{"formula": "Al3InP3As", "sg": "Amm2", "xc": "PBEsol", "cell volume per atom [A^3/atom]": 22.2}
{"formula": "CuBa2O3", "sg": "Immm", "xc": "MS-B86bl", "cell volume per atom [A^3/atom]": 17.4}
{"formula": "CdZnO2", "sg": "R3m", "xc": "PBEsol", "cell volume per atom [A^3/atom]": 13.8}
{"formula": "BaCaCu2Ag2", "sg": "P-3m1", "xc": "r²SCAN+SOC", "cell volume per atom [A^3/atom]": 24.0}
{"formula": "Cs2HgGeSe4", "sg": "I-42m", "case": "-1.2% uniaxial strain along [110]", "xc": "PET-OMAD-S (machine-learned potential)", "cell volume per atom [A^3/atom]": 31.2}
{"formula": "TiHfSi", "sg": "P-62m", "xc": "HISS", "cell volume per atom [A^3/atom]": 16.9}
{"formula": "Ag2CaGe2", "sg": "I4/mmm", "case": "-2% uniaxial strain along [110]", "xc": "HSE06", "cell volume per atom [A^3/atom]": 20.5, "experiment": "unstrained Ag2CaGe2 (I4/mmm): volume = 20.49 Å³/atom (diffraction)"}
{"formula": "Al5P2As3", "sg": "I-4m2", "xc": "WC", "cell volume per atom [A^3/atom]": 21.9}
{"formula": "Zn2HgS2Se", "sg": "Cm", "xc": "MACE-MPA-0+D3(BJ) (machine-learned potential)", "cell volume per atom [A^3/atom]": 22.4}
{"formula": "Al2Ta", "sg": "P6/mmm", "xc": "TM", "cell volume per atom [A^3/atom]": 15.9}
{"formula": "Ag3PS4", "sg": "Pmn2_1", "xc": "PBEsol", "cell volume per atom [A^3/atom]": 20.6, "experiment": "volume = 21.32 Å³/atom (diffraction)"}
{"formula": "IrTiGe", "sg": "F-43m", "xc": "LAK", "cell volume per atom [A^3/atom]": 17.8}